As measured, HgS (F-43m) has an optical gap of 0.54 eV (film, absorption edge from transmission and reflection). Calculations on metacinnabar (HgS) (-1% uniaxial strain along [001]) with HSEsol yield a theoretical band-gap energy of 0.31 eV.
Calculations on Ru3Ni3Ge2Si (space group P-62m) with HISS+SOC yield an electronic density of states near the Fermi level (within about 0.2 eV) of 0.608 states/eV per atom.
Calculations on LiCdPO4 (space group I-4) with MACE-MPA-0+D3(BJ) (machine-learned potential) yield a bulk modulus B of 62 GPa.
Calculations on Cd3HgZn3Te7 (space group R3m) with r2SCAN (remark: without LO-TO splitting) yield an ω_max(Γ) of 191 1/cm.
Calculations on VSi2I6 (space group C2/m) with PBEsol+DMFT yield a largest long-lived d-shell local moment in the paramagnetic state of 2.998 Bohr magnetons and an instantaneous d-shell moment (maximum over sites) of 3.088 Bohr magnetons.
With PET-OMAD-S (machine-learned potential), we obtain for CuHgGaTe3 (space group Cm) a Hill-averaged shear modulus G_H of 17.20 GPa, an aggregate Young's modulus Y (VRH) of 46.10 GPa, a Hill-averaged Poisson ratio of 0.340, an isotropic aggregate V_P of 3.239 km/s, a polycrystalline shear wave velocity of 1.594 km/s and a Debye temperature (elastic) of 172.8 K.
With r2SCAN, we obtain for LiLuC2O6 (space group R-3) (+2.4% uniaxial strain along [0001]) a total (electronic + ionic) dielectric constant of 11.4.
Calculations on Sr4Ir2Pt2C3N (space group Fmmm) with PBEsol yield a volume per atom of 19.0 A^3/atom.